Within HSEsol, Ba3MgSb2O9 in P63/mmc is found to have a computed Eg (direct) of 5.10 eV.
As measured, KGaSnSe4 (γ, cubic, Pa-3) has a band gap of 2.1 eV. Within AM05, KGaSnSe4 in I222 is found to have a computed Eg (direct) of 1.77 eV.
In experiments on Bi4Ge3O12 (I-43d), the refractive index is 2.07 (single crystal, at 850 nm). Within DFT-r2SCAN, Bi4Ge3O12 in I-43d (at the r2SCAN+D4 geometry) (remark: of the electrons alone, at long wavelengths) is found to have a RI of 2.06 and a refractive index anisotropy (Δn) of 0.000.
Within revPBE, Ba4Ru3O10 in Cmce (remark: in its own antiferromagnetic order) is found to have a magnetic moment of 0.0 μB/atom.
Experiment gives AlN (P63mc) a formation enthalpy of -318.6 kJ/mol (hexagonal). Within B3LYP, wurtzite AlN is found to have a formation energy per atom of -1.7 eV per atom.
In the lab, Th7Rh3 (P63mc) shows a volume of 27.40 Å³/atom (diffraction). Within PBE0, Th7Rh3 in P63mc is found to have an atomic volume of 27 Å^3/atom.
Experimentally, TiCoSn (F-43m) has a = 5.997 Å (C1_b half-Heusler, 298 K). Within revPBE+D3, half-Heusler TiCoSn is found to have a unit-cell edge length a of 5.858 Å.
Bi6Cu3S10I in Pnma (geometry: r2SCAN) was studied in HISS, where its computed Eg (direct) equals 1.68 eV.
Experimentally, LaPO4 (P21/c) has a volume of 12.74 Å³/atom (diffraction). LaPO4 in P21/c was studied in r2SCANh, where its atomic volume equals 13 Å^3/atom.
Within PBE+D3, Ca2AlNbO6 in P21/c (remark: of the electrons alone, at long wavelengths) is found to have a RI of 2.14 and a refractive index anisotropy (Δn) of 0.0194.
VMoO5 in P4/n was studied in rVV10 (remark: in its own antiferromagnetic order), where its magnetic moment equals 0.0 μB/atom.
Within PBE+D3, rock-salt LaS in Fm-3m (remark: the same as without the splitting, since it is a metal in PBE+D3) is found to have a highest Γ-point phonon frequency including LO-TO splitting of 267 cm-1.